Compound; Space group; Case; Method; Remark; Calculated band gap [eV]; expt.
CdMgO6Sn2; No. 146; 10 GPa; r2SCAN; -; 2.7; -
hexagonal lanthanum oxysulfide; -; -; PBE0; -; 4.9; -
rock-salt scandium nitride; -; -; r2SCAN+rVV10; -; 0.3; band gap 0.9 eV
BLiSe2; No. 156; under biaxial strain of -1.5% in the (0001) plane; GW (G0W0 from LDA); doubtful: the step to a band edge, which was taken from another method's bands, may not hold here; 0.6; -
GeO6SnZn2; No. 146; under biaxial strain of +1.6% in the (10-10) plane; mBJ; -; 2.7; -
BiSbO4; Cmmm; +2.4% uniaxial strain along [010]; GW (G0W0 from PBE); -; 1.8; -
Ge3N8SiSn4; No. 1; -; B3LYP; -; 2.5; -
zinc-blende HgSe; F-43m; on the lattice of CdSe; RPBE; -; 0.0; unstrained HgSe (F-43m): band gap 0.0 eV (zero-gap material)
InGaN2; P-4m2; +3% uniaxial strain along [001]; GW (G0W0 from PBE); -; 0.8; In0.5Ga0.5N (alloy, wurtzite, P63mc): band gap 1.75 eV (film, 295 K, optical absorption)
ordered Ge1.5Si1.5N4; No. 5; +2.4% strain along [001], no Poisson relaxation; PBE+D3(BJ); -; 2.9; -
Cd5PbS5Se; No. 156; 0.5 GPa; PBE+D3(BJ); -; 0.8; -
ilmenite-type LiNbO3; R-3; -; HSE06@PBE; -; 5.9; LiNbO3 (R3c): optical gap 3.8 eV (single crystal, onset of fundamental absorption, approximate)